{"compound": "Lu2InSn3O6", "space_group": "#12", "system": "(010) biaxial strain, ε = -3%", "method": "HSE", "electronic density of states near the Fermi level (within about 0.4 eV) [states/eV per atom]": 0.109, "mean in-plane normal stress in the tension-positive convention [GPa]": -7.255}
{"compound": "4H-SiC", "system": "(10-10) biaxial strain, ε = +1%", "method": "r²SCAN", "remark": "without LO-TO splitting", "highest-frequency Γ mode without LO–TO splitting [cm^-1]": 907, "experiment": "unstrained SiC (3-layer polytype, F-43m): highest zone-centre phonon = 795 cm⁻¹ (Raman)"}
{"compound": "L12 Pt3Sn", "space_group": "Pm-3m", "system": "-2% biaxial strain in the (001) plane", "method": "HSE", "lowest optical-branch frequency at the BZ center (negative for an imaginary mode) [cm^-1]": 91.25}
{"compound": "ScAgCuCd", "space_group": "#216", "method": "GGA-PBEsol", "bulk elastic modulus [GPa]": 102}
{"compound": "LaNiZnAl", "space_group": "R3m", "method": "OFR2", "V/N [Å3/atom]": 20}
{"compound": "TaW2Si6", "space_group": "C222", "method": "MACE-MPA-0 (machine-learned potential)", "remark": "without LO-TO splitting", "highest-frequency Γ mode without LO–TO splitting [cm^-1]": 422}
{"compound": "Cu2CdI4", "space_group": "#121", "method": "HSE", "formation enthalpy [eV atom⁻¹]": -0.6}
{"compound": "IrAgZn4Si2", "space_group": "P-6m2", "method": "PET-OMAD-S (machine-learned potential)", "C44 [GPa]": 18.88, "ν_VRH": 0.396, "longitudinal wave speed c_L in a polycrystal [km s⁻¹]": 4.350, "polycrystalline transverse sound velocity [km s⁻¹]": 1.804, "Θ_D (elastic) [K]": 245.5}
{"compound": "PbZn3Te4", "space_group": "#160", "method": "GGA-PBEsol", "formation enthalpy [eV atom⁻¹]": -0.3}
{"compound": "Si", "space_group": "Ia-3", "method": "r²SCAN", "a-axis lattice constant [angstrom]": 6.643, "crystal density [g/cm³]": 2.545, "nearest-neighbor distance averaged over all atoms [angstrom]": 2.317, "minimum first-shell coordination distance d_min of Si [angstrom]": 2.317, "distance from Si to its farthest first-shell neighbor [angstrom]": 2.393, "experiment": "a = 6.62 Å (Si (III), bcc, metastable at atmospheric pressure, recovered after decompression), density = 2.559 g/cm³ (Si-III (gamma), cubic, metastable, after pressure release)"}
{"compound": "Ga2NAs", "space_group": "#160", "system": "at 12 GPa", "method": "HSE", "electronic density of states near the Fermi level (within about 0.2 eV) [states/eV per atom]": 0.085}
{"compound": "ilmenite NiTiO3", "space_group": "#148", "system": "uniaxial strain ∥ [1-100]: +4.5%", "method": "GGA-PBEsol", "remark": "not the ground state", "lowest optical-branch frequency at the BZ center (negative for an imaginary mode) [cm^-1]": 186.3}
{"compound": "Zn6TiO8", "space_group": "#225", "system": "uniaxial strain ∥ [111]: +1.5%", "method": "r²SCAN", "V/N [Å3/atom]": 10}
{"compound": "SrGdO4", "space_group": "Cm", "method": "GGA-PBEsol", "bulk elastic modulus [GPa]": 77}
{"compound": "TaNbMo8", "space_group": "#65", "system": "(001) biaxial strain, ε = +2%", "method": "BEEF-vdW", "remark": "doubtful", "electronic density of states near the Fermi level (within about 0.2 eV) [states/eV per atom]": 0.520, "elastic strain energy [meV/atom]": 13.10}
{"compound": "CsRb3I8", "space_group": "Cm", "method": "PET-OMAD-S (machine-learned potential)", "V/N [Å3/atom]": 51}
{"compound": "CaMgPO4F", "space_group": "#15", "method": "HSE", "calculated energy band gap [eV]": 7.7}
{"compound": "Y2InGe", "space_group": "Amm2", "system": "on the lattice of La2InGe", "method": "r²SCAN", "total EPC strength λ": 0.563, "electron MFP at 300 K [nm]": 3.653}
{"compound": "NbRhGe", "space_group": "F-43m", "method": "GGA-PBEsol", "C44 [GPa]": 91.89, "ν_VRH": 0.328, "longitudinal wave speed c_L in a polycrystal [km s⁻¹]": 5.808, "polycrystalline transverse sound velocity [km s⁻¹]": 2.941, "Θ_D (elastic) [K]": 380.3}
{"compound": "BaSrCl4", "space_group": "#123", "system": "1:1 superlattice", "method": "PET-MAD-S 1.6 (machine-learned potential)", "V/N [Å3/atom]": 31}
{"compound": "LaSc3S4", "space_group": "Pm-3m", "system": "+1.5% biaxial strain in the (001) plane, other dimensions held", "method": "MACE-MPA-0 (machine-learned potential)", "lowest optical-branch frequency at the BZ center (negative for an imaginary mode) [cm^-1]": 36.52}
{"compound": "Ti3C2P", "space_group": "#194", "method": "HSE12s", "electronic density of states near the Fermi level (within about 0.4 eV) [states/eV per atom]": 0.273}
{"compound": "In5Cl2Br3", "space_group": "#12", "method": "optB88-vdW", "formation enthalpy [eV atom⁻¹]": -1.0}
{"compound": "Ba3InO", "space_group": "#221", "method": "LDA", "formation enthalpy [eV atom⁻¹]": -1.4}